Computed values

[PBEsol+D3(BJ)-ATM] Cd4SSe2Te in P-4m2, at 6 GPa: volume = 25.4 Å³ per atom
[MS-PBEl] scandium tin oxide Sc2SnO in R-3m, #166: volume = 17.1 Å³ per atom
[SCAN] lanthanum ruthenium aluminum boride LaRu2Al2B in P4/mmm, #123: volume = 16.6 Å³ per atom [measured: volume = 16.73 Å³/atom (295 K, diffraction)]
[SevenNet-0 (machine-learned potential)] Ca4H6BrCl in C2/m, #12, +1.5% (010) biaxial strain: volume = 15.0 Å³ per atom